LDA run on LiBeP (P4/nmm) finished: calculated band gap = 1.04 eV
PBEsol run on TaAlRu2 (P4/mmm) (remark: without LO-TO splitting) finished: highest-frequency Γ mode without LO–TO splitting = 365 1/cm
PET-OMAD-S (machine-learned potential) run on rock-salt lithium bromide finished: V/N = 19.8 Å³/atom [experimental value: volume 20.81 Å³/atom (diffraction)]
PBEsol run on WMoB (P3m1) finished: room-temperature resistivity = 11.9 uOhm cm
PBEsol run on Ti3Ru2Al (P4/mmm) finished: incompressibility = 178 GPa
PBE run on LuScP2O8 (I-4m2) finished: V/N = 11.4 Å³/atom
rigid-ion Morse (force field) run on Ruddlesden-Popper strontium orthotitanate (I4/mmm), -0.5% axial strain in the [001] direction finished: strain energy Es = 0.162 meV/atom, σ (uniaxial, tension positive) = -0.752 GPa
PBEsol run on TiTa2NbC4 (I-4m2) finished: min. optical phonon freq. at Γ (imag. as negative) = 154.6 1/cm, phonon-limited in-plane resistivity ρab at 300 K = 16.08 uOhm cm, c-axis electron-phonon resistivity at 300 K = 19.17 uOhm cm, electron-phonon coupling constant λ = 0.630, electron mean free path λ (300 K) = 5.210 nm
PBEsol run on MgAg2Zn (Fm-3m) finished: V/N = 16.2 Å³/atom [experimental value: volume 16.78 Å³/atom (diffraction)]
PBE run on NaCl-type potassium hydride finished: isotropic shear modulus μ (Hill approximation) = 10.59 GPa, VRH Young's modulus = 25.33 GPa, stiffness matrix element C11 = 28.55 GPa, stiffness matrix element C12 = 6.51 GPa, stiffness matrix element C44 = 10.32 GPa
PBEsol run on half-Heusler ScNiSb, uniaxial strain ∥ [001]: +2.4%, transverse dimensions constant finished: strain energy Es = 6.522 meV/atom, σ (uniaxial, tension positive) = 4.746 GPa
SevenNet-l3i5 (machine-learned potential) run on ScMgGe (P63/mmc) finished: V/N = 19.6 Å³/atom